Calculated properties

PET-OMat-S (machine-learned potential) predicts that Mo2RuCu (P4mm) has a volume of 14.4 Å³/atom.
PET-OMat-S+D3(BJ) (machine-learned potential) predicts that Bi2Sb2S3Se3 (R3m) (+1.5% [1-100] uniaxial strain) has a volume of 26.2 Å³/atom.
PBEsol gives gallium aluminum nitride (Ga5AlN6) (Cm) a volume of 11.2 Å³/atom.
optB88-vdW gives AuIn3 (Pm-3n) a volume of 25.2 Å³/atom.
PET-OMat-S (machine-learned potential) predicts that Ni3Cu4 (C2/m) (+1% uniaxial strain along [010]) has a volume of 11.3 Å³/atom.
MACE-MPA-0 (machine-learned potential) predicts that vanadium tin sulfide (VSnS4) (Cmmm) has a volume of 20.7 Å³/atom.
GFN1-xTB (tight binding) gives ordered Ge0.625Si0.375 (P3m1) a volume of 23.3 Å³/atom.
r2SCAN predicts that tungsten molybdenum silicide (W2MoSi6) (C222) (under biaxial strain of +1% in the (001) plane) has a volume of 13.5 Å³/atom.
LAK gives cubic perovskite NbAgO3 a volume of 12.8 Å³/atom. In the lab, NbAgO3 (Pbcm) shows a volume of 12.15 Å³/atom (292 K, diffraction).
PBEsol gives barium tungsten oxide (Ba2WO5) (Pnma) a volume of 15.1 Å³/atom.
r2SCAN predicts that K4HfCO6 (Imm2) has a volume of 17.6 Å³/atom.
PBE gives Li2MgNi intermetallic (P-43m) a volume of 14.9 Å³/atom.
MACE-MPA-0+D3(BJ) (machine-learned potential) gives lithium niobium oxide (LiNbO3) (Pna2_1) (under biaxial strain of -1.2% in the (001) plane) a volume of 10.6 Å³/atom. Measurements on unstrained LiNbO3 (R3c) find a volume of 10.63 Å³/atom (293 K, diffraction).
PW91 predicts that Mg8S7Se (P3m1) has a volume of 24.1 Å³/atom.
PBE+U gives GdPdCd4 intermetallic (Cmcm) a volume of 23.2 Å³/atom.
PBE gives Nb3AsP2 (Cm) (Cm order with 25% unlike pairs) a volume of 16.7 Å³/atom.